Calculated properties

At the r²SCAN level, BiB2O4F (space group P32) shows a most intense Raman peak of 170 cm⁻¹, an area percentage of the strongest Raman peak of 22, a Raman scattering efficiency of the most intense mode of 120 ×10⁻⁹ per cm per sr, a Raman efficiency summed over all modes of 550 ×10⁻⁹ per cm per sr and a mean ε∞ of 3.62. At the r2SCAN+rVV10 and r2SCAN level, ordered Sb2Se1.5S1.5 (space group Pmc21) shows a most intense Raman peak of 207 cm⁻¹, an area percentage of the strongest Raman peak of 20, a Raman scattering efficiency of the most intense mode of 27000 ×10⁻⁹ per cm per sr, a Raman efficiency summed over all modes of 140000 ×10⁻⁹ per cm per sr and a mean ε∞ of 13.53. At the r²SCAN level, MgZn2S3 (space group Cmc21) shows a most intense Raman peak of 126 cm⁻¹, an area percentage of the strongest Raman peak of 16, a Raman scattering efficiency of the most intense mode of 8.6 ×10⁻⁹ per cm per sr, a Raman efficiency summed over all modes of 52 ×10⁻⁹ per cm per sr and a mean ε∞ of 4.77. At the r²SCAN level, Na2SiO3 (space group Cmc21) shows a most intense Raman peak of 970 cm⁻¹, an area percentage of the strongest Raman peak of 39, a Raman scattering efficiency of the most intense mode of 19 ×10⁻⁹ per cm per sr, a Raman efficiency summed over all modes of 48 ×10⁻⁹ per cm per sr and a mean ε∞ of 2.33. At the r²SCAN level, KLiYF5 (space group P21/c) shows a most intense Raman peak of 435 cm⁻¹, an area percentage of the strongest Raman peak of 19, a Raman scattering efficiency of the most intense mode of 5.2 ×10⁻⁹ per cm per sr, a Raman efficiency summed over all modes of 28 ×10⁻⁹ per cm per sr and a mean ε∞ of 2.14. At the r²SCAN level, Ca2LaSbO6 (space group P21/c) shows a most intense Raman peak of 693 cm⁻¹, an area percentage of the strongest Raman peak of 25, a Raman scattering efficiency of the most intense mode of 100 ×10⁻⁹ per cm per sr, a Raman efficiency summed over all modes of 400 ×10⁻⁹ per cm per sr and a mean ε∞ of 3.80. At the r²SCAN level, Mg2(BO3)F (space group Pnma) shows a most intense Raman peak of 981 cm⁻¹, an area percentage of the strongest Raman peak of 44, a Raman scattering efficiency of the most intense mode of 10 ×10⁻⁹ per cm per sr, a Raman efficiency summed over all modes of 23 ×10⁻⁹ per cm per sr and a mean ε∞ of 2.53. In experiments on InSe (layered, R3m), the electronic permittivity is 7 (along c, reflectivity). At the r2SCAN+rVV10 and r2SCAN level, epsilon-InSe shows a most intense Raman peak of 114 cm⁻¹, an area percentage of the strongest Raman peak of 90, a Raman scattering efficiency of the most intense mode of 11000 ×10⁻⁹ per cm per sr, a Raman efficiency summed over all modes of 12000 ×10⁻⁹ per cm per sr and a mean ε∞ of 7.23. According to r²SCAN, Y3CuGeS7 (space group P63) has a most intense Raman peak of 369 cm⁻¹, an area percentage of the strongest Raman peak of 46, a Raman scattering efficiency of the most intense mode of 1800 ×10⁻⁹ per cm per sr, a Raman efficiency summed over all modes of 3900 ×10⁻⁹ per cm per sr and a mean ε∞ of 7.06. According to r²SCAN, LaRu3B2 (space group P6/mmm) has a most intense Raman peak of 508 cm⁻¹. At the r²SCAN level, CuMg2GaS4 (space group I-42m) shows a most intense Raman peak of 279 cm⁻¹, an area percentage of the strongest Raman peak of 39, a Raman scattering efficiency of the most intense mode of 1200 ×10⁻⁹ per cm per sr, a Raman efficiency summed over all modes of 3100 ×10⁻⁹ per cm per sr and a mean ε∞ of 5.21. According to r²SCAN, Cu2MgSiSe2S2 (space group Fmm2) has a most intense Raman peak of 282 cm⁻¹, an area percentage of the strongest Raman peak of 29, a Raman scattering efficiency of the most intense mode of 1600 ×10⁻⁹ per cm per sr, a Raman efficiency summed over all modes of 5300 ×10⁻⁹ per cm per sr and a mean ε∞ of 6.59. According to r²SCAN, Cs2S2O6 (space group P63mc) has a most intense Raman peak of 267 cm⁻¹, an area percentage of the strongest Raman peak of 33, a Raman scattering efficiency of the most intense mode of 88 ×10⁻⁹ per cm per sr, a Raman efficiency summed over all modes of 260 ×10⁻⁹ per cm per sr and a mean ε∞ of 2.33. At the r²SCAN level, CaAg2SiS4 (space group I222) shows a most intense Raman peak of 390 cm⁻¹, an area percentage of the strongest Raman peak of 42, a Raman scattering efficiency of the most intense mode of 1100 ×10⁻⁹ per cm per sr, a Raman efficiency summed over all modes of 2600 ×10⁻⁹ per cm per sr and a mean ε∞ of 5.95. At the r²SCAN level, Pb2(SeO4)F2 (space group C2/c) shows a most intense Raman peak of 839 cm⁻¹, an area percentage of the strongest Raman peak of 25, a Raman scattering efficiency of the most intense mode of 230 ×10⁻⁹ per cm per sr, a Raman efficiency summed over all modes of 910 ×10⁻⁹ per cm per sr and a mean ε∞ of 3.76. At the r2SCAN+rVV10 and r2SCAN level, Cu2SO4 (space group Fddd) shows a most intense Raman peak of 996 cm⁻¹, an area percentage of the strongest Raman peak of 30, a Raman scattering efficiency of the most intense mode of 320 ×10⁻⁹ per cm per sr, a Raman efficiency summed over all modes of 1000 ×10⁻⁹ per cm per sr and a mean ε∞ of 3.76. At the r²SCAN level, Pb4Zr3TiO12 (space group P1) shows a most intense Raman peak of 71 cm⁻¹, an area percentage of the strongest Raman peak of 6, a Raman scattering efficiency of the most intense mode of 160 ×10⁻⁹ per cm per sr, a Raman efficiency summed over all modes of 2600 ×10⁻⁹ per cm per sr and a mean ε∞ of 5.78. According to r²SCAN, WMoO6 (space group Amm2) has a most intense Raman peak of 860 cm⁻¹, an area percentage of the strongest Raman peak of 34, a Raman scattering efficiency of the most intense mode of 1700 ×10⁻⁹ per cm per sr, a Raman efficiency summed over all modes of 5000 ×10⁻⁹ per cm per sr and a mean ε∞ of 5.11. Experimentally, Bi2Se3 (R-3m) has an electronic permittivity of 29 (in the basal plane, 298 K, free-carrier (Drude) part separated, infrared reflectance oscillator fit). At the r2SCAN+rVV10 and r2SCAN level, guanajuatite (Bi2Se3) shows a most intense Raman peak of 164 cm⁻¹, an area percentage of the strongest Raman peak of 55, a Raman scattering efficiency of the most intense mode of 74000 ×10⁻⁹ per cm per sr, a Raman efficiency summed over all modes of 140000 ×10⁻⁹ per cm per sr and a mean ε∞ of 15.14. At the r²SCAN level, AgBO2 (space group Cc) shows a most intense Raman peak of 52 cm⁻¹, an area percentage of the strongest Raman peak of 42, a Raman scattering efficiency of the most intense mode of 120 ×10⁻⁹ per cm per sr, a Raman efficiency summed over all modes of 270 ×10⁻⁹ per cm per sr and a mean ε∞ of 3.30. At the r²SCAN level, Zn2SnGeP4 (space group I-4) shows a most intense Raman peak of 316 cm⁻¹, an area percentage of the strongest Raman peak of 48, a Raman scattering efficiency of the most intense mode of 5000 ×10⁻⁹ per cm per sr, a Raman efficiency summed over all modes of 10000 ×10⁻⁹ per cm per sr and a mean ε∞ of 10.56. According to r2SCAN+rVV10 and r2SCAN, ordered MgTe0.5Se0.5 (space group I-42d) has a most intense Raman peak of 272 cm⁻¹, an area percentage of the strongest Raman peak of 59, a Raman scattering efficiency of the most intense mode of 96 ×10⁻⁹ per cm per sr, a Raman efficiency summed over all modes of 160 ×10⁻⁹ per cm per sr and a mean ε∞ of 4.67. According to r²SCAN, ZnBeS2 (space group P-4m2) has a most intense Raman peak of 151 cm⁻¹, an area percentage of the strongest Raman peak of 46, a Raman scattering efficiency of the most intense mode of 130 ×10⁻⁹ per cm per sr, a Raman efficiency summed over all modes of 280 ×10⁻⁹ per cm per sr and a mean ε∞ of 5.21. According to r²SCAN, Li4GeO4 (space group Cmcm) has a most intense Raman peak of 759 cm⁻¹, an area percentage of the strongest Raman peak of 54, a Raman scattering efficiency of the most intense mode of 77 ×10⁻⁹ per cm per sr, a Raman efficiency summed over all modes of 140 ×10⁻⁹ per cm per sr and a mean ε∞ of 2.80.